DFT results

crystal, space group, case, theory, remark, highest phonon wavenumber at q = 0 (without LO–TO splitting) [cm-1], observed
α-zinc pyrovanadate, "C2/c, no. 15", -1% [001] uniaxial strain, PBEsol, without LO-TO splitting, 965, -
chalcopyrite zinc germanium arsenide, "I-42d, no. 122", -3% [100] uniaxial strain, LDA, without LO-TO splitting, 279, unstrained ZnGeAs2 (I-42d): highest zone-centre phonon 276 cm⁻¹ (room-temperature micro-Raman)